PBEsol run on rhombohedral BaCN2 in R-3m, rhombohedral (remark: without LO-TO splitting) finished: ω_max(Γ) = 2008 cm^-1 [experimental value: BaCN2 (tetragonal, I4/mcm): highest zone-centre phonon 1960 cm⁻¹ (powder, FT-IR)]
PBEsol run on monoclinic Lu3LaN2Se2F2 in Cm, monoclinic (remark: without LO-TO splitting) finished: ω_max(Γ) = 590 cm^-1
r2SCAN+D3(BJ) run on monoclinic LiNaH4O2BrI in Pm, monoclinic, at p = 8 GPa (remark: without LO-TO splitting) finished: ω_max(Γ) = 3510 cm^-1
HSE06 run on tetragonal NiIr2W in P4/mmm, tetragonal (remark: without LO-TO splitting) finished: ω_max(Γ) = 210 cm^-1
PET-MAD-S 1.6 (machine-learned potential) run on trigonal Hg7MgSSe7 in P3m1, trigonal (remark: without LO-TO splitting) finished: ω_max(Γ) = 296 cm^-1
r2SCAN+D3(BJ) run on monoclinic Ac3H3I2ClBr3 in Cm, monoclinic (remark: without LO-TO splitting) finished: ω_max(Γ) = 1034 cm^-1
PBEsol run on zinc-blende GaN, +0.75% strain applied along the [111] axis (remark: without LO-TO splitting) finished: ω_max(Γ) = 534 cm^-1 [experimental value: unstrained GaN (F-43m): highest zone-centre phonon 552 cm⁻¹]
PBEsol run on trigonal Zn3Cd2MgSe6 in P3m1, trigonal (remark: without LO-TO splitting) finished: ω_max(Γ) = 311 cm^-1